First-principles data

| Formula | Symmetry | System | Method | Remark | Result | lab value |
|---|---|---|---|---|---|---|
| YBr3 | P63/m | - | DFT-LDA | - | calculated E_gap 2.83 eV | - |
| TaMnRh6 | P4/mmm | - | SevenNet-l3i5 (machine-learned potential) | - | incompressibility 224 GPa | - |
| ZnIn2SnP4 | Pmm2 | - | WC | doubtful: it includes the strain energy of another functional's geometry | relative energy vs. I-42m ordering 26.22 meV per atom | - |
| Sn2Pb3Se3Te2 | R-3m | - | PET-MAD-S 1.6 (machine-learned potential) | - | stiffness matrix element C44 36.30 GPa; Voigt-Reuss-Hill Poisson ratio ν_VRH 0.281; polycrystalline longitudinal elastic wave velocity v_l 3.185 km/s; transverse sound velocity v_t of the polycrystalline aggregate 1.756 km/s; elastic Debye temperature θ_D 185.7 K | Pb0.6Sn0.4Se0.6Te0.4 (alloy, Fm-3m): Debye temperature = 188.1 K (from elastic constants, from measured sound speeds) |
| MgWN2 | P63/mmc | - | MN12-L | - | average electron effective mass 0.48 m0 | - |
| Sr2PtGe | R3m | - | HSE06 hybrid DFT | doubtful | mean Fermi speed 3.552 10⁵ m/s | - |
| CaHgAs | C2/m | - | PBEsol+D3 | doubtful | calculated minimum vertical band gap 0.866 eV | - |
| AgCuBi | I4/mmm | - | SCAN | - | D(E) averaged from about 0.2 eV below to about 0.2 eV above E_F 0.420 states/eV per atom | - |
| RbK2Cu3P2 | R-3m | - | r2SCAN meta-GGA | doubtful | average electron effective mass 0.41 m0 | - |
| KAuS2O8 | P-1 | - | GGA-PBEsol | - | lattice constant a 4.251 Å; b lattice parameter 5.048 Å; c lattice constant 8.770 Å; ρ_calc 4.121 g/cm³; mean nearest-neighbor separation 1.639 Å | - |
| K2MgCoH6 | P-3m1 | at 2.5 GPa | GGA-PBEsol | - | D(E) averaged from about 0.2 eV below to about 0.2 eV above E_F 0.280 states/eV per atom | - |
| InMn2Rh3 | P4/mmm | - | LAK | - | magnetic moment per atom 1.54 μB per atom | - |
| NiAgF4 | C2/m | lattice fixed to that of PdAgF4 | GGA-PBEsol | - | mean nearest-neighbor separation 1.925 Å; average Ni-site bond length (6 nearest neighbors) 2.014 Å | - |
| A15 V3Pd | Pm-3n | +3.6% shear strain between [110] and [001] | MACE-MPA-0 (machine-learned potential) | - | energy difference ΔE with respect to the unstrained lattice 3.214 meV per atom; tangential stress 2.074 GPa | - |
| Sc4SnC2Se | P-6m2 | - | PET-OMat-S (machine-learned potential) | - | stiffness matrix element C44 56.90 GPa; Voigt-Reuss-Hill Poisson ratio ν_VRH 0.213; polycrystalline longitudinal elastic wave velocity v_l 6.323 km/s; transverse sound velocity v_t of the polycrystalline aggregate 3.819 km/s; elastic Debye temperature θ_D 483.8 K | - |
| WPt7 | Fm-3m | - | WC | - | calculated E_gap 0.00 eV | - |
| Ti3Ga | I4/mmm | - | r2SCAN-L | - | D(E) averaged from about 0.2 eV below to about 0.2 eV above E_F 0.914 states/eV per atom; mean Fermi speed 2.566 10⁵ m/s | - |
| CsHgN3O6 | R3 | -4.5% biaxial strain in the (0001) plane | r2SCAN meta-GGA | - | energy difference ΔE with respect to the unstrained lattice 10.36 meV per atom; average in-plane stress (σ_xx + σ_yy)/2 (tensile > 0) -2.269 GPa | - |
| In4BP4Sb | Imm2 | - | HSE06 hybrid DFT | - | calculated E_gap 0.00 eV | - |
| gamma-TaNO | - | - | r2SCAN meta-GGA | - | average electron effective mass 1.19 m0 | - |
| B6NP5 | Pmm2 | under biaxial strain of -1.5% in the (001) plane | PET-MAD-S 1.6 (machine-learned potential) | - | V/N 10.5 Å^3/atom | - |
| Rb2TlPO4 | Imm2 | - | GGA-PBEsol | - | average electron effective mass 1.07 m0 | - |
| Rh5Ni3 | I-4m2 | lattice fixed to that of Co5Ni3 | GGA-PBEsol | - | mean nearest-neighbor separation 2.428 Å; average Rh-site bond length (12 nearest neighbors) 2.453 Å | - |
| Sr2Ca2Sb2Se | I4/mmm | at 1 GPa | HSE06 hybrid DFT | - | calculated minimum vertical band gap 1.645 eV | - |